When MoTe2 (2H, P63/mmc) at ambient pressure is measured, the refractive index is 3.3 (at 1550 nm, along c, spectroscopic ellipsometry).
Task: estimate the DFT-HSE06 result for MoTe2 (space group P-6m2) (at 2 GPa) (remark: doubtful).
Answer: refractive index at 589 nm 4.844